DFT results

Calculations on an atomically thin sheet of diantimony triselenide (Pnma) (2 layers) with r2SCAN+D3(BJ) yield an EA of 4.15 eV. Experiment gives Sb2Se3 (Pnma) an electron affinity of 4.15 eV.
With GGA-PBEsol, we obtain for P_O (4-fold site) in manganese(II) pyrovanadate (C2/m) (1 in 21) a computed E_gap (HOMO-LUMO) of 0.112 eV.
Calculations on C1 Si5 Sn2 (P-42m) with GGA-PBEsol yield a mean atomic volume of 20.0 Å³/atom.
Calculations on Ir2 Ni1 Pt1 Si4 (Pm) with vdW-DF2 yield a near-Fermi-level density of states (DOS, window half-width ≈ 0.4 eV) of 0.248 states/eV per atom.
With GGA-PBE, we obtain for the (001) surface of Fe2Ni3 (Immm) (12.7 Å film) a work function φ of 4.43 eV.
Calculations on the (001) surface of CoNi2Si6 (Immm) (22.6 Å film) with AM05 (remark: doubtful: it includes the strain energy of another functional's geometry) yield a surface energy σ of 1.55 J/m2.
With GGA-PBEsol, we obtain for a neutral In vacancy (site 1 of 3) in In3AlPAs3 (P3m1) (32-atom cell, from the pure elements) (remark: doubtful) a formation energy E_f of 3.03 eV.
With GGA-PBEsol, we obtain for the (100) facet of ordered Sn0.5Ge0.5O2 (Pmn21) (6.1 Å film) an avg. NN distance r_NN of 1.848 angstrom, a slab thickness between the outermost nuclei of 6.017 angstrom and a shortest interatomic distance of 1.759 angstrom.
With GGA-PBEsol, we obtain for Ge3 Si2 Sn1 (P3m1) a length of lattice vector a of 4.065 angstrom and a lattice parameter c of 9.958 angstrom.
Calculations on the (11-20) facet of hexagonal close-packed aluminium (9.9 Å film) with PET-OMat-S (machine-learned potential) yield a surface energy σ of 0.88 J/m2. In the lab, Al (Fm-3m) shows a mean surface energy of 1.1 J/m² (300 K, approximate).
Calculations on As_Sn (site 3 of 4) in ordered Si0.5Sn0.5 (Pmm2) (25% As) with HSE (remark: doubtful) yield a total spin magnetic moment of the cell of 0.111 μB and a largest atomic spin magnetic moment of 0.021 μB.
Calculations on α-lithium boronitride with r²SCAN yield a length of lattice vector a of 4.626 angstrom and a lattice parameter c of 5.147 angstrom. Experimentally, it has a = 4.644, c = 5.259 Å (single crystal, 295 K, single-crystal X-ray diffraction).
With HSE06@PBE, we obtain for Ag2 Ga2 S3 Te1 (P1) a computed bandgap of 1.69 eV.
Calculations on As_P in molybdenum monophosphide (P3m1) (1 in 18) with GGA-PBEsol yield a length of lattice vector a of 3.216 angstrom, a lattice parameter c of 3.183 angstrom, a mean dopant-site bond length (CN = 6) of 2.493 angstrom and a relative change in volume per atom of 0.665 %.
With r²SCAN, we obtain for the (010) facet of ditantalum pentoxide (Cmmm) (19.3 Å film) (remark: doubtful: it includes the strain energy of another functional's geometry) a surface energy σ of 0.75 J/m2.
With PBE+D3, we obtain for the (100) facet of Bi1 Cu1 O1 Te1 (P4/nmm) (8.0 Å film) an EA of 3.69 eV.
Calculations on Cd_i⁰ in cubic perovskite rubidium trifluorocadmate (40-atom cell) with GGA-PBEsol yield a maximum change in position of a host atom of 0.668 angstrom.
With GGA-PBEsol, we obtain for Al4 As2 P1 Sb1 (Pm) a directional harmonic mean hole mass ⟨1/m_h*⟩⁻¹ of 0.355 mₑ, a Hill shear modulus of 37.47 GPa, an E_Hill of 95.31 GPa, a Γ-point frequency of the computational cell's topmost phonon branch of 399.6 cm⁻¹, a mixing energy relative to Al4PAs3 and Al4PSb3 in the Pmm2 structure of 16.37 meV/atom and a Voigt-Reuss-Hill Poisson ratio ν_VRH of 0.272.
With GGA-PBEsol, we obtain for V_Sb⁰ in a sheet of antimony monophosphide (under +4.5% of biaxial strain in its plane, 32-atom cell) (remark: doubtful) a work function φ of 4.22 eV.
Calculations on Br2 H4 Mn1 O2 (C2/m) with GGA-PBE yield a mass per unit volume of 2.854 g/cm³, an avg. NN distance r_NN of 1.424 angstrom, a length of lattice vector a of 8.541 angstrom, a unit-cell edge length b of 8.991 angstrom, a lattice parameter c of 3.945 angstrom and a ∠(a, c) of the conventional cell of 105.6 degrees. As measured, it has a density of 3.102 g/cm³ (single crystal, 298 K, X-ray density, X-ray Weissenberg).
Calculations on Al2 Ti1 (Cmcm) with GGA-PBEsol yield a near-Fermi-level density of states (DOS, window half-width ≈ 0.4 eV) of 0.690 states/eV per atom.
Calculations on the (110) facet of MnP-type nickel monosilicide (Pnma) (8.4 Å film) with vdW-DF2 (remark: doubtful: it includes the strain energy of another functional's geometry) yield a surface energy σ of 1.72 J/m2.
Calculations on an atomically thin sheet of diantimony tritelluride (Pnma) (2 layers) with PBE+D3(BJ) yield a cleavage energy E_cl of 0.56 J/m2.
Calculations on As2 Ga2 In3 P3 (Imm2) with LDA yield a length of lattice vector a of 4.046 angstrom, a unit-cell edge length b of 4.047 angstrom, a lattice parameter c of 28.79 angstrom, a mass per unit volume of 5.119 g/cm³, an avg. NN distance r_NN of 2.451 angstrom and a shortest interatomic distance of 2.383 angstrom.
Calculations on V_O⁰ (4-fold site) in hafnium(IV) oxide (Pca21) (24-atom cell, O-rich) with GGA-PBE yield a formation energy E_f of 6.02 eV.
With GGA-PBEsol, we obtain for CsYHgS3 (Cmcm) a computed bandgap of 1.96 eV.
With GGA-PBE, we obtain for ordered W0.5Mo0.5N (P63/mmc) (under +0.75% of biaxial strain in the (0001) plane (on the ordered crystal's own axes)) a length of lattice vector a of 2.876 angstrom and a lattice parameter c of 11.47 angstrom.
Calculations on In_N⁰ (site 1 of 6) in Al2 Ga3 In1 N6 (P3m1) (36-atom cell, from the pure elements) with PBE+D3(BJ) (remark: doubtful: it includes the strain energy of another functional's geometry) yield a formation energy E_f of 6.79 eV.
Calculations on the (11-20) surface of CoPtSi4 (R-3m) (7.8 Å film) with GGA-PBE yield an avg. NN distance r_NN of 2.349 angstrom, a slab thickness between the outermost nuclei of 6.096 angstrom and a shortest interatomic distance of 2.287 angstrom.
Calculations on zinc blende aluminum monophosphide (F-43m) with r²SCAN yield a mean atomic volume of 20.5 Å³/atom.
With r2SCAN+rVV10, we obtain for the (100) facet of MoSi2-type FeAl2 (I4/mmm) (7.4 Å film) (remark: doubtful: it includes the strain energy of another functional's geometry) a surface energy σ of 3.09 J/m2.
With GGA-PBEsol, we obtain for the (11-20) facet of Hg2 Mg3 S4 Se1 (R3m) (8.2 Å film) an avg. NN distance r_NN of 2.437 angstrom, a slab thickness between the outermost nuclei of 7.315 angstrom and a shortest interatomic distance of 2.359 angstrom.